DFT results

Sr₂AsBr in R3̄m, no. 166; TPSS; atomic volume 34 Å^3/atom
K₂Li₂PtO₄ in C2/m, no. 12; PBEsol; lowest zone-center optical phonon frequency (negative if imaginary) 84.96 cm-1; relative permittivity ε_r (electronic contribution, averaged over directions) 4.436; directionally averaged long-wavelength refractive index 2.106
CsTl₂NbSe₄ in I4̄2m, no. 121; TPSS; formation energy from the elements -0.8 eV/atom
Fe₂RuCd₃ in P4/mmm, no. 123; r2SCAN (remark: doubtful: the cell is unstable against strain in DFT); C11 46.98 GPa; C12 67.08 GPa; C13 133.0 GPa; C33 176.0 GPa; C44 51.45 GPa
BiGaF₆ in R3̄, no. 148; PBEsol; calculated band gap 4.8 eV
LiAgZnBr₄ in I4̄, no. 82; LDA; formation energy from the elements -1.1 eV/atom
Ta₂W₂Nb in I4mm, no. 107; MACE-MPA-0 (machine-learned potential); atomic volume 17 Å^3/atom
In₂AlGaN₃Sb in Cm, no. 8; HSE06; calculated band gap 0.0 eV
Ba₅In in P4/mmm, no. 123, +1.2% equibiaxial strain in (100); AM05; mean density of states in a window of roughly ±0.2 eV centred on E_F 1.480 states/eV per atom
sodium hexafluorobismuthate in R3̄, no. 148; PBEsol; average electron effective mass 1.28 mₑ
Ca₃PBr₃ in Pm3̄m, no. 221; PET-MAD-S 1.6 (machine-learned potential); atomic volume 29 Å^3/atom
Na3ClF2 in P-3m1; SOGGA11; static dielectric constant κ 9
IrPSe in P2₁3, no. 198; vdW-DF2; lowest zone-center optical phonon frequency (negative if imaginary) 116.4 cm-1
Ag₂TaAsO₆ in P1̄, no. 2, keeping the Ag₂VAsO₆ lattice; r2SCAN; avg. NN distance r_NN 1.832 Å; average Ta-site bond length (4 nearest neighbors) 1.912 Å
zinc-blende cadmium telluride, uniaxial strain ε = -1.6% along [110]; PBEsol+D3; atomic volume 34 Å^3/atom; vs measured: unstrained CdTe (F-43m): volume 34.01 Å³/atom (diffraction)
SnN₂ in Pa3̄, no. 205; optB88-vdW; calculated band gap 1.3 eV